crystal; space group; case; method; remark; result; lab value
Y2AgF8; C2/m; -; HSE12; -; volume 14.7 Å³/atom; -
NaBiHf2O6; Imm2; +2% uniaxial strain along [001], other dimensions held; HSE06; -; lowest optical phonon at the zone centre (negative if imaginary) 36.34 cm⁻¹; -
orthorhombic Sb2Se3; -; -1% biaxial strain in the (100) plane; r2SCAN+D3(BJ); without LO-TO splitting; highest zone-center phonon frequency 232 cm-1; Sb2Se3 (Pnma): highest zone-centre phonon 213 cm⁻¹ (at 300 K, by Raman spectroscopy, on a single crystal)
Ba2In3Ge; R-3m; -; PBEsol; -; "density of states within about 0.2 eV of the Fermi level 0.447 states/eV per atom; shear modulus (Hill average) 27.40 GPa; Young's modulus (Hill average) 67.39 GPa; elastic constant C11 81.27 GPa; elastic constant C12 24.55 GPa; elastic constant C13 23.37 GPa"; -
Ag2CdSiS3Se; Cm; -; LDA; -; formation energy -0.46 eV/atom; -
Ta2Co; I4/mcm; -1% biaxial strain in the (110) plane; optB88-vdW; -; calculated band gap 0.00 eV; unstrained Ta2Co (C16, I4/mcm): band gap 0 eV (a metal, no gap)
omega-Ti; -; -2.4% uniaxial strain along [1-100]; r²SCAN; -; mean transverse strain 0.598 %; -
Ag2HgSiSTe3; Cm; -; r²SCAN; -; lowest optical phonon at the zone centre (negative if imaginary) 22.78 cm⁻¹; -
Ba2AgSb; R3m; -; LDA; -; mean electron effective mass 0.32 m_e; -
ordered Cd1.5Zn0.5CuO3; C2; -; vdW-DF2; -; net magnetic moment 0.14 μB/atom; -
Ti3CuZn2; P4/mmm; -; MACE-MPA-0 (machine-learned potential); -; lowest optical phonon at the zone centre (negative if imaginary) 100.1 cm⁻¹; -
Rb2GeSeTe; P21/m; -; HSE06; -; calculated band gap 1.24 eV; -
Sn2GeSi9; P3m1; +1.2% uniaxial strain along [0001]; PBEsol+SOC; -; calculated band gap 0.00 eV; -
BaPdSnSi2; I4mm; -; mBEEF; -; volume 22.2 Å³/atom; -
Y2InC; R-3m; -; HSE06; doubtful: it includes the strain energy of another functional's geometry; formation energy -0.54 eV/atom; -
Pt2Cu3Ni3; Fmmm; -; rev-vdW-DF2; -; "density of states within about 0.4 eV of the Fermi level 1.375 states/eV per atom; spin polarisation near the Fermi level -16.03 %; largest spin moment on one atom 0.359 μB"; -